half-Heusler SnPtTi by AM05 -> cell parameter a 6.149 angstrom; vs experimental value: a = 6.16 Å (diffraction)